Calculated properties

[revTPSS] SnC3O8 (space group C2): calculated widest gap near the Fermi level = 3.149 eV, calculated gap between filled and empty levels = 3.149 eV
[PBEsol] Cs2AgBiF6 (space group Fm-3m), neutral Ag on the Cs site, 30 atoms per supercell: calculated widest gap near the Fermi level = 2.230 eV, calculated gap between filled and empty levels = 2.230 eV
[r²SCANh] MnBr2 (space group C2/m), Ag atom occupying a Mn lattice site, 1-in-12 replacement: calculated widest gap near the Fermi level = 3.468 eV, calculated gap between filled and empty levels = 0.322 eV, net spin moment of the cell = 6 μB, largest spin moment on one atom = 4.546 μB [experiment: MnBr2 (P-3m1): band gap 5.1 eV (film, 2 layers, 1.7 K, scanning tunnelling spectroscopy)]
[PBEsol] MgZnO2 (space group P-6m2), F substituting for O (next to 3 Mg and 2 Zn), 1 in 16: calculated widest gap near the Fermi level = 1.068 eV, calculated gap between filled and empty levels = 0.000 eV [experiment: Mg0.5Zn0.5O (alloy): band gap 4.5 eV (film, metastable solid solution)]
[mBJ] NaInO2 (space group R-3m), Pb atom occupying a Na lattice site, 25% Pb doping: calculated widest gap near the Fermi level = 2.516 eV, calculated gap between filled and empty levels = 0.000 eV [experiment: undoped NaInO2 (R-3m): band gap 3.9 eV (powder)]
[HSEsol] wurtzite MgTe: calculated widest gap near the Fermi level = 3.182 eV, calculated gap between filled and empty levels = 3.182 eV [experiment: band gap 3.49 eV (β, wurtzite, direct)]
[PBE0@PBE] cristobalite-type BAsO4, neutral As on the B site, 30 atoms per supercell: calculated widest gap near the Fermi level = 5.162 eV, calculated gap between filled and empty levels = 5.162 eV
[LDA] Zn6S2Se3Te (space group P3m1), P atom occupying a Se lattice site (site 1 of 3), 1-in-9 replacement (remark: doubtful): calculated widest gap near the Fermi level = 0.567 eV
[HSE06] HfSnZr2O6S2 (space group Fmm2), Cu atom occupying a Zr lattice site, 1-in-4 replacement (remark: doubtful): calculated widest gap near the Fermi level = 2.604 eV
[HSE03] FeSi-type RuSi (space group P2_13), neutral Ru vacancy defect, 32 atoms per supercell: calculated widest gap near the Fermi level = 0.567 eV, calculated gap between filled and empty levels = 0.000 eV [experiment: undoped RuSi (P213): band gap 0.26 eV (electrical transport)]
[HSE06] ordered Hf0.75Ti0.25O2 (space group I-42m), neutral H at an interstitial site, 24 atoms per supercell: calculated widest gap near the Fermi level = 3.614 eV, calculated gap between filled and empty levels = 0.909 eV, net spin moment of the cell = 1 μB, largest spin moment on one atom = 0.850 μB
[HSE06@PBE] YInO3 (space group R32), N atom occupying an O lattice site (site 1 of 2), 1-in-18 replacement (remark: doubtful): calculated widest gap near the Fermi level = 1.995 eV [experiment: undoped YInO3 (P63cm): band gap 3.8 eV (powder, diffuse reflectance edge)]
[HSE06@PBE] Al2SiO5 (space group Pnnm), neutral O vacancy (site 1 of 4), 32-atom cell: calculated widest gap near the Fermi level = 5.315 eV, calculated gap between filled and empty levels = 5.315 eV [experiment: undoped Al2SiO5 (andalusite, Pnnm): band gap 9.2 eV (300 K, normal-incidence specular reflectance)]
[HSE06] Cr3AlO4Cl4, neutral Cr vacancy defect (6-fold site) in a sheet, 24 atoms per supercell (remark: doubtful): calculated widest gap near the Fermi level = 0.896 eV
[PBE] TaPO5 (space group C2/c): calculated widest gap near the Fermi level = 3.599 eV, calculated gap between filled and empty levels = 3.599 eV
[PBEsol] tetragonal Sr2ZnMoO6: calculated widest gap near the Fermi level = 2.196 eV, calculated gap between filled and empty levels = 2.196 eV [experiment: band gap 2.7 eV (powder, diffuse reflectance)]